Q: What does WC give for In2Ga3P2Sb3 (space group R3m) (remark: doubtful: it includes the strain energy of another functional's geometry)?
A: The enthalpy of formation is -0.11 eV per atom.

Task: estimate the DFT-r2SCAN result for Ti2ZnGa (space group I4/mmm).
Answer: near-Fermi-level density of states (DOS, window half-width ≈ 0.2 eV) 0.819 states/eV per atom, average Fermi velocity 3.153 10⁵ m/s, directionally averaged bare plasma frequency 3.823 eV, ωp (basal plane) 4.215 eV, Drude ħω_p (c-axis component) 2.884 eV and directionally averaged resistivity–mean free path product 11.58 10⁻¹⁶ Ω m²

Task: estimate the vdW-DF-C09 result for Mg2NF (space group I41/amd) (at 10 GPa).
Answer: cell volume per atom 10.2 Å^3/atom
Experimentally, Mg2NF (I41/amd) at ambient pressure has a volume of 11.00 Å³/atom (diffraction).

Q: What does DFT-r2SCAN give for TaRh2Al3 (space group P4/mmm)?
A: The enthalpy of formation is -0.86 eV per atom.

Task: estimate the DFT-PBEsol result for paraelectric BaAl2O4 (+3% uniaxial strain along [0001]).
Answer: softest optical mode frequency at q = 0 (negative if unstable) 58.70 1/cm

Q: What does DFT-r2SCAN give for ordered MgS0.5Te0.5 (space group I-42d) (at 1 GPa)?
A: The ΔV/V0 is -1.978 %.

Task: estimate the DFT-PBEsol result for ScInN2 (space group Pmmn) (-2% uniaxial strain along [001]).
Answer: softest optical mode frequency at q = 0 (negative if unstable) 119.5 1/cm, direction-averaged lattice contribution to the thermal conductivity at 300 K 12.56 W/m·K and isotopically pure lattice thermal conductivity κ_pure at 300 K, averaged over x, y and z 12.57 W/m·K

Task: estimate the DFT-PBEsol result for La6N2O2SeS3 (space group Cm).
Answer: average ε∞ 6.452 and zero-frequency electronic refractive index (directional average) 2.540

Task: estimate the rVV10 result for In2ZrF6 (space group P-3m1) (-3.6% biaxial strain in the (0001) plane, other dimensions held).
Answer: computed Eg (direct) 3.651 eV

Task: estimate the optB86b-vdW result for MgTa2Sn (space group P4/mmm).
Answer: enthalpy of formation 0.11 eV per atom

Task: estimate the DFT-r2SCAN result for LaCoH6 (space group R-3m) (-1.5% biaxial strain in the (0001) plane, other dimensions held).
Answer: average nearest-neighbor distance ⟨dNN⟩ 1.633 angstrom, shortest center-to-vertex distance in the H coordination polyhedron 1.512 angstrom and maximum distance from H to its first-shell neighbors 1.512 angstrom

Q: What does DFT-r2SCAN give for Ca4Sc6O13 (space group I-43m)?
A: The cell volume per atom is 17.9 Å^3/atom.

Q: What does r2SCAN+rVV10 give for ZnRhF6 (space group R-3)?
A: The cell volume per atom is 11.8 Å^3/atom.

Task: estimate the HSE12s result for Ca2La4CoNi3 (space group Cm) (+2% biaxial strain in the (001) plane, other dimensions held).
Answer: near-Fermi-level density of states (DOS, window half-width ≈ 0.2 eV) 0.763 states/eV per atom, strain energy 6.754 meV per atom and direction-averaged in-plane stress σip (positive for tension) 1.881 GPa

Task: estimate the DFT-r2SCAN result for HfTiNbPd (space group P4mm).
Answer: near-Fermi-level density of states (DOS, window half-width ≈ 0.2 eV) 0.792 states/eV per atom, average Fermi velocity 4.150 10⁵ m/s, directionally averaged bare plasma frequency 5.079 eV, ωp (basal plane) 5.590 eV, directionally averaged resistivity–mean free path product 9.434 10⁻¹⁶ Ω m² and ρ0λ within the basal plane 7.773 10⁻¹⁶ Ω m²

Task: estimate the SevenNet-0 (machine-learned potential) result for Be4Se3O (space group P-43m).
Answer: enthalpy of formation -1.04 eV per atom

Task: estimate the DFT-r2SCAN result for Sc6Sn2SiTe3 (space group C2/m) (at 2 GPa).
Answer: near-Fermi-level density of states (DOS, window half-width ≈ 0.4 eV) 0.245 states/eV per atom

Q: What does SevenNet-0 (machine-learned potential) give for Al2Ge2O7 (space group C2/m)?
A: The enthalpy of formation is -2.22 eV per atom.

Task: estimate the LC-ωPBE result for full-Heusler TaFe2Al (space group Fm-3m) (at 16 GPa).
Answer: cell volume per atom 11.6 Å^3/atom

Q: What does r2SCAN+D3(BJ)-ATM give for CaIrO3-type MgGeO3 (+2.25% uniaxial strain along [010])?
A: The computed Eg (direct) is 3.628 eV.
As measured, unstrained MgGeO3 (Pbca) has an optical gap of 5.68 eV (polycrystal, 295 K, diffuse reflectance).

Task: estimate the DFT-PBEsol result for half-Heusler TaIrSn.
Answer: zero-frequency electronic refractive index (directional average) 4.293 and ne − no 0.000

Task: estimate the DFT-PBEsol result for Zr4GaSi (space group I422).
Answer: incompressibility 124 GPa

Q: What does PET-OMat-S (machine-learned potential) give for NbTiCN (space group R3m) (remark: without LO-TO splitting)?
A: The highest phonon wavenumber at q = 0 (without LO–TO splitting) is 632 1/cm.

Task: estimate the DFT-PBEsol result for TiNbVBi (space group I4/mmm).
Answer: enthalpy of formation 0.05 eV per atom